Simulation summary

Calculations on Na2SrGeS4 (R3c) with vdW-DF-cx yield a formation energy of -1.26 eV atom⁻¹. Calculations on ZrIr intermetallic (Pm-3m) with HSE06 yield a formation energy of -0.89 eV atom⁻¹. Calculations on MnPS₃ (manganese thiophosphate) (C2/m) with r2SCAN yield a formation energy of -0.66 eV atom⁻¹. Calculations on I₆Pb₅S₂ (C2/m) with LDA yield a formation energy of -0.57 eV atom⁻¹. Calculations on B₄Be₄Na₂O₁₁ (P1) with BEEF-vdW yield a volume of 9.9 Å³/atom. With B3LYP, we obtain for MoSi2-type CuHf₂ a volume of 19.4 Å³/atom. In the lab, CuHf2 (I4/mmm) shows a volume of 18.64 Å³/atom (diffraction). Calculations on α-elemental magnesium with PBEsol (remark: without LO-TO splitting) yield a highest-frequency Γ mode without LO–TO splitting of 253 cm-1. Experiment gives it a highest zone-centre phonon of 7.23 THz, or 241 cm⁻¹ (hcp, 290 K, Γ3+ mode, from force-constant fit to measured phonon data). With PET-OMATPES (a learned potential that was trained on r2SCAN), at its own relaxed structure and not DFT's, we obtain for gamma′-trinickel aluminide (Pm-3m) a volume of 10.9 Å³/atom. Calculations on rocksalt common salt with rev-vdW-DF2 yield a zone-center TO phonon frequency of 171 cm-1. In experiments on NaCl (Fm-3m), the zone-centre TO phonon is 164 cm⁻¹ (cubic). Calculations on K2O2 (Cmce) (on the r2SCAN structure) with RPA yield a formation energy of -1.24 eV atom⁻¹. Experiment gives it a formation enthalpy of -494.1 kJ/mol (298.15 K). Calculations on natalyite (NaO₆Si₂V) with vdW-DF-cx yield a spin moment per V atom of 1.48 μB. With HSEsol, we obtain for PrH2 (Fm-3m) a volume of 13.9 Å³/atom. Experiment gives PrH2 (Fm-3m) a volume of 13.99 Å³/atom (diffraction). Calculations on Cr₂GaC (chromium gallium carbide) (P6₃/mmc) with HSE06+D3 yield a bulk modulus B0 of 125 GPa. Experiment gives it a bulk modulus of 188 GPa (powder, synchrotron XRD in a diamond anvil cell to 50 GPa). With HSE06, we obtain for monazite cerium orthophosphate a cell length a of 6.463 Å, a cell parameter along the b axis of 7.052 Å, a c-axis lattice parameter of 8.203 Å and a β angle of 125.90 deg. In the lab, CePO4 (P21/c) shows b = 7.025 Å (powder X-ray diffraction, on the paper's own axes). With RPBE, we obtain for K₂Mn(SO₄)₂·2H₂O (P-1) (remark: it relaxed far from the starting structure) a cell length a of 6.994 Å, a cell parameter along the b axis of 7.649 Å, a c-axis lattice parameter of 11.421 Å, an interaxial angle alpha of 78.43 deg, a β angle of 68.00 deg and a γ of 78.93 deg. With r2SCAN0, we obtain for zinc-blende AlAs (F-43m) a computed energy gap of 2.94 eV. When it is measured, the band gap is 2.2 eV (298 K). With r2SCAN+rVV10, we obtain for Sc₅Ga₃ intermetallic (P6₃/mcm) a volume of 20.8 Å³/atom. Calculations on orthorhombic beryllium silicon nitride (Pna2₁) with HSE06+D3 yield a bulk modulus B0 of 250 GPa. With evGW0, we obtain for antifluorite dipotassium sulfide (lattice parameters and atomic positions from r2SCAN+rVV10) a computed minimum direct energy gap of 4.83 eV. Calculations on L12 Pd₃Sn with PBE yield a cell length a of 4.039 Å. When Pd3Sn (Pm-3m) is measured, a = 3.968 Å (297 K, X-ray diffraction). With RPBE, we obtain for trippkeite copper(II) metaarsenite (remark: it relaxed far from the starting structure) a bulk modulus B0 of 6 GPa. With B3LYP, we obtain for MnP-type cobalt monophosphide a net magnetic moment μ of 0.15 Bohr magnetons per atom. With revPBE, we obtain for ErPO4 (I41/amd) a volume of 12.3 Å³/atom. Measurements on ErPO4 (I41/amd) find a volume of 11.73 Å³/atom (diffraction). With rVV10, we obtain for β′-AlNi₂Ti a cell length a of 5.915 Å. When it is measured, a = 5.87 Å.